Simulation summary

Task: estimate the SevenNet-l3i5 (machine-learned potential) result for rock-salt LaAs in Fm-3m.
Answer: volume 29.6 Å³/atom
In the lab, it shows a volume of 29.09 Å³/atom (diffraction).

Task: estimate the GGA-PBE result for ordered CoGe0.5Si0.5 in P21 (biaxial ε∥ = -1.6%, (100) plane).
Answer: volume 11.5 Å³/atom

Q: What does GGA-PBEsol give for Ta2Si in I4/mcm (biaxial ε∥ = +1%, (001) plane)?
A: The volume is 16.1 Å³/atom.

Task: estimate the PET-OMAD-S+D3(BJ) (machine-learned potential) result for cubic CdS in F-43m.
Answer: volume 24.0 Å³/atom
Measurements on it find a volume of 24.81 Å³/atom (diffraction).

Q: What does rev-vdW-DF2 give for VPtS4 in P2/m?
A: The volume is 18.1 Å³/atom.

Task: estimate the WC result for NbO2 in I41/amd.
Answer: volume 11.7 Å³/atom
Experimentally, NbO2 (I41/a) has a volume of 11.68 Å³/atom (diffraction).

Q: What does GGA-PBEsol give for CrNbS4 in Cmmm (+1% uniaxial strain along [001])?
A: The volume is 18.4 Å³/atom.

Task: estimate the MACE-MPA-0 (machine-learned potential) result for YLuTa2O8 in C2.
Answer: volume 12.3 Å³/atom

Q: What does EAM (force field) give for CaF2-type PtAl2?
A: The volume is 16.9 Å³/atom.
Experiment gives it a volume of 17.20 Å³/atom (diffraction).

Q: What does rev-vdW-DF2 give for NbWSe2Te2 in P3m1 (+1.2% [1-100] uniaxial strain)?
A: The volume is 23.7 Å³/atom.

Task: estimate the PET-OMat-S (machine-learned potential) result for La2MnSnO6 in C2/m (+1% [100] uniaxial strain).
Answer: volume 14.0 Å³/atom

Q: What does SevenNet-0 (machine-learned potential) give for ordered Ta0.8Nb0.2C in R-3m (-3% [0001] uniaxial strain)?
A: The volume is 11.2 Å³/atom.

Task: estimate the RPBE+U result for SrCaTi2O6 in Cmmm (biaxial ε∥ = +2%, (001) plane).
Answer: volume 12.6 Å³/atom

Task: estimate the GGA-PBEsol result for Nb3CP2 in R32.
Answer: volume 14.2 Å³/atom

Task: estimate the PET-OMat-S (machine-learned potential) result for InAu3O2 in Pmma.
Answer: volume 19.9 Å³/atom

Task: estimate the revPBE result for alpha-MnS in Fm-3m (under 6 GPa pressure) (remark: not the ground state).
Answer: volume 15.8 Å³/atom
Experiment gives MnS (Fm-3m) at ambient pressure a volume of 17.82 Å³/atom (diffraction).

Task: estimate the PET-OMat-S (machine-learned potential) result for B2 CsAu.
Answer: volume 41.8 Å³/atom
Experimentally, it has a volume of 38.71 Å³/atom (diffraction).

Q: What does r2SCAN+SOC give for GeSb2S4 in I-4m2 (under 1 GPa pressure)?
A: The volume is 22.7 Å³/atom.

Q: What does LAK give for RuSi2 in Fm-3m?
A: The volume is 15.2 Å³/atom.

Task: estimate the Buckingham (force field) result for TiO2 in P3221.
Answer: volume 21.4 Å³/atom
In experiments on TiO2 (P42/mnm), the volume is 10.41 Å³/atom (diffraction).

Task: estimate the GGA-PBE result for CoNi3Si4 in Pm (+1% [010] uniaxial strain).
Answer: volume 12.1 Å³/atom

Q: What does rigid-ion Morse (force field) give for Ba2ZrTiO6 in Fm-3m (+0.5% [110] uniaxial strain)?
A: The volume is 13.7 Å³/atom.

Task: estimate the DFT-LDA result for HfZr2TiO8 in Pm (-1% [001] uniaxial strain).
Answer: volume 19.3 Å³/atom

Q: What does r2SCAN+D3(BJ) give for ZnSn3O4 in I4mm (-1% uniaxial strain along [001])?
A: The volume is 16.6 Å³/atom.